Simulation summary

We ran DFT-r2SCAN on magnesium zirconium lead oxide (Mg2ZrPbO6) (R3) (+1% biaxial strain in the (0001) plane) (remark: doubtful) and found that its hole mass (harmonic mean over directions) is 2.149 m_e.

When ordered Ba0.5Sr0.5Al2Te2Se2 (C222) is calculated with DFT-r2SCAN, the hole mass (harmonic mean over directions) is 0.656 m_e.

We ran SevenNet-l3i5 (machine-learned potential) on WRh4 intermetallic (I4/m) and found that its volume is 14.5 Å³ per atom.

When aluminum sulfide (Al2S3) (I4_1md) is calculated with mBEEF, the hole mass (harmonic mean over directions) is 0.998 m_e.

We ran DFT-PBEsol on Hf3FeIr2 (P4/mmm) (on the lattice of Hf3FeCo2) and found that its density of states within about 0.2 eV of the Fermi level is 0.822 states/eV per atom, its spin polarisation near the Fermi level is 13.55 % and its largest spin moment on one atom is 0.830 μB.

We ran DFT-PBEsol on TaCoNiGa intermetallic (F-43m) and found that its volume is 12.7 Å³ per atom.

We ran AM05 on Sc3Pd2In4 intermetallic (P-6) and found that its volume is 19.9 Å³ per atom.

When C4H5N3O2 (P1) is calculated with HSE06+D3, the lattice constant a is 4.015 Å, the lattice constant b is 5.691 Å, the lattice constant c is 6.071 Å, the density is 1.576 g/cm³, the mean distance to the nearest neighbour is 1.169 Å and the shortest distance from C to its first shell of neighbours is 1.079 Å. When it is measured, a = 3.898, b = 5.723, c = 6.267 Å (single crystal, 104.8 K, single-crystal X-ray diffraction, on the paper's own axes).

When MnPb4 intermetallic (Fmmm) (+2% biaxial strain in the (001) plane) is calculated with DFT-r2SCAN (remark: not the ground state), the longest distance from Pb to its first shell of neighbours is 3.431 Å and the strain normal to the (001) plane is -0.542 %.

When UGeO4 (I4_1/amd) is calculated with DFT-PBEsol, the volume is 13.5 Å³ per atom. When UGeO4 (I41/a) is measured, the volume is 12.09 Å³/atom (diffraction).

We ran MS1 on CoNi4Al5 intermetallic (P3m1) and found that its net magnetic moment is 0.21 μB per atom.

When C16H10O4S10 (P-1) is calculated with r2SCAN+D3(BJ)-ATM, the volume is 13.4 Å³ per atom. Experimentally, it has a volume of 13.41 Å³/atom (110 K, diffraction).

We ran PET-OMat-S (machine-learned potential) on CoAl2 intermetallic (Fm-3m) and found that its shear modulus (Hill average) is 44.35 GPa, its Young's modulus (Hill average) is 118.2 GPa, its elastic constant C11 is 175.2 GPa, its elastic constant C12 is 88.23 GPa, its elastic constant C44 is 44.96 GPa and its Poisson's ratio (Hill average) is 0.332.

When Rh8Ag intermetallic (I4/mmm) is calculated with optPBE-vdW, the formation energy is 0.25 eV per atom.

When cobalt iridium silicide (Co3Ir2Si5) (P4/mmm) is calculated with DFT-PBEsol, the formation energy is -0.46 eV per atom.

When cesium silver bismuth chloride (Cs2AgBiCl6) (P4/mmm) (P4/mmm order with 67% unlike pairs) is calculated with DFT-PBEsol, the density is 4.311 g/cm³ and the mean distance to the nearest neighbour is 2.895 Å.

We ran r2SCAN+D3(BJ) on BI3 (P6_3/m) (at 8 GPa) and found that its calculated band gap is 2.03 eV.

We ran DFT-PBEsol on hexagonal WC (P-6m2) (-1.5% biaxial strain in the (11-20) plane) and found that its volume is 10.1 Å³ per atom. Experiment gives unstrained WC (P-6m2) a volume of 10.38 Å³/atom (diffraction).

We ran MACE-MPA-0 (machine-learned potential) on tantalum vanadium cobalt germanide (TaV3Co4Ge4) (Pm) and found that its volume is 13.3 Å³ per atom.

When beryllium copper tin selenide (BeCu2SnSe4) (Fmm2) is calculated with PET-OMat-S (machine-learned potential), the volume is 22.0 Å³ per atom.

When Mg5S3Te2 (Immm) is calculated with DFT (LDA), the formation energy is -1.16 eV per atom.

When Sr2PdCd intermetallic (P4/mmm) is calculated with DFT-PBEsol (remark: doubtful), the mean Fermi velocity is 5.280 10⁵ m/s.

When niobium titanium nitride (Nb3TiN3) (Immm) is calculated with DFT-PBEsol, the formation energy is -1.32 eV per atom.

When TaNbRu3Co3 intermetallic (P-4m2) is calculated with r2SCAN+rVV10 (remark: doubtful: it includes the strain energy of another functional's geometry), the formation energy is -0.07 eV per atom.